Calculated properties

AM05 predicts that Ti$_{2}$HfMoC$_{4}$ (space group P2/m) (remark: doubtful: it includes the strain energy of another functional's geometry) has a formation energy of -0.69 eV/atom. DFT-HSE06 predicts that MgGaAlSe$_{2}$STe (space group P1) has a formation energy of -0.96 eV/atom. MS0 gives Nb$_{8}$AsP$_{7}$ (space group Cmm2) a formation energy of -0.94 eV/atom. DFT-PBEsol gives TaZrMoS$_{6}$ (space group P3m1) (remark: doubtful: it includes the strain energy of another functional's geometry) a formation energy of -1.17 eV/atom. revTPSS predicts that NaAuSnSe$_{2}$ (space group P2/c) (remark: doubtful: it includes the strain energy of another functional's geometry) has a formation energy of -0.48 eV/atom. r²SCAN+rVV10 gives NaLiPd$_{3}$O$_{4}$ (space group Imm2) a formation energy of -1.04 eV/atom. vdW-DF-cx gives Ga4BSb5 (space group Imm2) (remark: doubtful: it includes the strain energy of another functional's geometry) a formation energy of 0.05 eV/atom. vdW-DF3-opt2 gives NbTaV (space group Imma) a formation energy of 0.07 eV/atom. DFT-HSE06 predicts that LaFe$_{2}$Ga$_{2}$ (space group I4/mmm) has a formation energy of -0.26 eV/atom. MACE-MPA-0 (machine-learned potential) predicts that Ba$_{2}$FeCd (space group R3m) has a formation energy of 0.24 eV/atom. RPA@r²SCAN gives NaMgTlF$_{4}$ (space group I4mm) a formation energy of -2.96 eV/atom. r²SCAN+SOC predicts that Cu$_{3}$Zn (space group P4/mmm) has a formation energy of -0.05 eV/atom. When Cu3Zn (phase not stated) is measured, the formation enthalpy is -30.1 kJ/mol (298 K). vdW-DF3-opt2 predicts that Y2In2Se5S (space group Cm) has a formation energy of -1.21 eV/atom. vdW-DF2 predicts that HfMnCu3Zn (space group R3m) (remark: not the ground state) has a formation energy of 0.01 eV/atom. DFT-r2SCAN predicts that LiZnAsO4 (space group I-4) has a formation energy of -1.77 eV/atom. DFT (LDA) predicts that LaVO4 (space group I41/a) (started as C2/c) has a formation energy of -3.33 eV/atom. DFT-PBEsol gives Cu$_{2}$HgSiS$_{4}$ (space group I-42m) a formation energy of -0.45 eV/atom. DFT (LDA) predicts that GeSn$_{6}$C (space group P3m1) has a formation energy of 0.51 eV/atom. r²SCAN+rVV10 predicts that alpha-MoTe$_{2}$ has a formation energy of -0.31 eV/atom. Experiment gives MoTe2 (P21/m) a formation enthalpy of -84 kJ/mol (powder, 298.15 K, quoted from O'Hare and Hope). DFT (LDA) predicts that Ga$_{5}$AlPSb$_{5}$ (space group P3m1) (remark: doubtful: it includes the strain energy of another functional's geometry) has a formation energy of -0.12 eV/atom. rVV10 predicts that trigonal SrPbMg2O2S2 (space group P3m1) has a formation energy of -1.95 eV/atom. DFT-PBEsol gives Y2Tl2TeS3 (space group Cm) a formation energy of -1.38 eV/atom. DFT (LDA) gives Mg$_{2}$HgGe (space group Fm-3m) a formation energy of -0.23 eV/atom. DFT-r2SCAN predicts that LiLuSTe (space group P3m1) has a formation energy of -1.75 eV/atom. rev-vdW-DF2 gives RbAuClF$_{2}$ (space group C2/m) a formation energy of -1.57 eV/atom. DFT-HSE06 predicts that InAl$_{2}$GaO$_{6}$ (space group Cm) has a formation energy of -2.41 eV/atom. r²SCAN+D3(BJ) predicts that Ba$_{3}$In$_{2}$WO$_{9}$ (space group P-3m1) has a formation energy of -2.66 eV/atom. r²SCAN+SOC gives Au$_{2}$In$_{2}$SnSb (space group R3m) a formation energy of -0.15 eV/atom. PET-MAD-S 1.6 (machine-learned potential) predicts that RhPdAs (space group P4/nmm) has a formation energy of -0.46 eV/atom. DFT (LDA) gives LiAuSi$_{2}$ (space group P-6m2) a formation energy of 0.62 eV/atom. PET-MAD-S 1.6 (machine-learned potential) predicts that Ba$_{2}$SeS$_{2}$ (space group C2/m) has a formation energy of -1.94 eV/atom. r²SCAN+D3(BJ) predicts that Ba$_{2}$SH$_{2}$ (space group P-3m1) has a formation energy of -1.38 eV/atom.